Computed values

With hybrid DFT (HSE06), we obtain for Ti₂Nb₂C₃N in Cmmm, no. 65 a cell volume per atom of 10.4 Å³ per atom.

With LAK, we obtain for SnSi₄C₂Ge₃ in Imm2, no. 44 (remark: doubtful: it includes the strain energy of another functional's geometry) a ΔE_f of 0.37 eV per atom.

With MACE-MPA-0 (machine-learned potential), we obtain for ZrZn₆ in Fm-3m, no. 225 a ΔE_f of 0.00 eV per atom.

Calculations on NaAuF₂ in P6₃/mmc, no. 194 with TASK yield an energy at which optical absorption first reaches 10 per micrometre of 2.723 eV, a reflectance (589 nm) of 12.60 %, a refractive index at 589 nm of 2.099, an Im(ñ) at 589 nm of 0.045, a refractive index at 193 nm of 1.546 and an Im(ñ) at 193 nm of 0.513.

With hybrid DFT (HSE06), we obtain for Au₂CdSiS₃Te in Cm, no. 8 an a-axis lattice constant of 8.438 angstrom, a length of lattice vector b of 7.960 angstrom, a unit-cell edge length c of 7.146 angstrom, a mass per unit volume of 6.431 g/cm³, a mean NN distance of 2.303 angstrom and a conventional unit cell angle β of 125.3 deg.

With hybrid DFT (HSE06), we obtain for Ni₂AuSn in Fm-3m, no. 225 an average DOS within approximately ±0.2 eV of the Fermi level of 0.352 states/eV per atom and a Fermi-surface average of v_F of 10.12 10⁵ m/s.

With DFT-PBEsol, we obtain for ThOsH₆ in R-3m, no. 166 (P = 2 GPa) (remark: without LO-TO splitting) a maximum zone-center phonon frequency (no LO-TO splitting) of 2062 cm-1.

With hybrid DFT (HSE06), we obtain for Ag₃CuPd₂Sn₂ in Amm2, no. 38 (remark: doubtful: it includes the strain energy of another functional's geometry) a ΔE_f of -0.23 eV per atom.

With hybrid DFT (HSE06), we obtain for NaIrTe₂ in P6₃/mmc, no. 194 ((0001) biaxial strain, ε = -1.5%) a theoretical energy gap of 1.01 eV.

Calculations on MoRu₃Al₂ in P4/mmm, no. 123 with SevenNet-l3i5 (machine-learned potential) yield a Voigt–Reuss–Hill shear modulus of 61.19 GPa, an E_Hill of 164.7 GPa, an elastic constant C11 of 238.7 GPa, an elastic constant C12 of 146.8 GPa, an elastic constant C13 of 146.9 GPa and an elastic constant C33 of 245.3 GPa.

Calculations on In4NAs3 in Amm2 with v2-sregTM yield an average DOS within approximately ±0.2 eV of the Fermi level of 0.145 states/eV per atom.

With PBEsol+D3(BJ), we obtain for Hg4Se3Te in P3m1 (remark: doubtful: it includes the strain energy of another functional's geometry) a ΔE_f of -0.11 eV per atom.

Calculations on Ca₃SiO in Imma, no. 74 with DFT (r2SCAN) yield an a-axis lattice constant of 6.651 angstrom, a length of lattice vector b of 9.409 angstrom, a unit-cell edge length c of 6.676 angstrom, a mass per unit volume of 2.613 g/cm³, a mean NN distance of 2.509 angstrom and a mean bond length at the Ca site for 2-fold coordination of 2.364 angstrom. In the lab, it shows a = 6.668, b = 9.43, c = 6.668 Å (single crystal, 295 K, single-crystal XRD, on the paper's own axes).

With DFT (LDA), we obtain for TaPt in P4/nmm, no. 129 (remark: doubtful: it includes the strain energy of another functional's geometry) an E − E(P4/mmm) of 61.68 meV per atom.

With hybrid DFT (HSE06), we obtain for TiMo₂ in Cmmm, no. 65 (remark: doubtful: it includes the strain energy of another functional's geometry) a ΔE_f of -0.03 eV per atom.

Calculations on Ti2TaNbN4 in I4/mmm with WC yield an average DOS within approximately ±0.2 eV of the Fermi level of 0.434 states/eV per atom.